Calculated properties

crystal & symmetry & method & estimated Stokes shift of the Ce³⁺ emission [eV] & estimated FWHM of each of the two Ce³⁺ emission bands at 300 K [meV] \\
\hline
Ba2ZnF6 & I4/mmm & an estimate of Ce³⁺'s light (r²SCAN+U ΔSCF and a learned potential's force constants) & 0.48 & 273 \\